[DFT-PBE] cubic IrSb3 (iridium triantimonide) (Im-3, no. 204): V/N = 25.9 Å^3/atom [expt.: volume = 24.76 Å³/atom (diffraction)]
[r2SCAN-L] L12 PdCu3: V/N = 12.7 Å^3/atom [expt.: volume = 12.56 Å³/atom (diffraction)]
[vdW-DF3-opt2] magnetite (triiron tetraoxide): V/N = 10.3 Å^3/atom [expt.: volume = 10.58 Å³/atom (diffraction)]
[PBE+D3] GaN (gallium mononitride): V/N = 11.5 Å^3/atom [expt.: volume = 11.52 Å³/atom (diffraction)]
[DFT-PBE] monoclinic NaCeP2Se6 (P2_1/c, no. 14): V/N = 26.6 Å^3/atom [expt.: volume = 25.52 Å³/atom (293 K, diffraction)]
[AM05] hexagonal IrSi3 (iridium trisilicide) (P6_3mc, no. 186): V/N = 15.1 Å^3/atom [expt.: volume = 13.57 Å³/atom (diffraction)]
[optB86b-vdW] monoclinic Ba2B6O9(OH)4 (P2_1, no. 4): V/N = 9.9 Å^3/atom [expt.: volume = 9.86 Å³/atom (296 K, diffraction)]
[DFT-PBEsol] cubic cadmium monosulfide (F-43m, no. 216): V/N = 24.7 Å^3/atom [expt.: volume = 24.81 Å³/atom (diffraction)]
[AM05] chalcopyrite zinc tin diarsenide (I-42d, no. 122): V/N = 25.2 Å^3/atom [expt.: volume = 25.04 Å³/atom (diffraction)]
[MACE-MPA-0 (a learned potential that was trained on PBE), at its own relaxed structure and not DFT's] monoclinic K2SiO3 (potassium metasilicate) (P2_1/c, no. 14): V/N = 17.8 Å^3/atom [expt.: volume = 16.80 Å³/atom (diffraction)]
[AM05] orthorhombic NaMgF3 (sodium magnesium trifluoride) (Pnma, no. 62): V/N = 11.6 Å^3/atom [expt.: volume = 11.15 Å³/atom (50 K, diffraction)]
[BLYP] L12 LuPd3: V/N = 18.1 Å^3/atom [expt.: volume = 16.35 Å³/atom (diffraction)]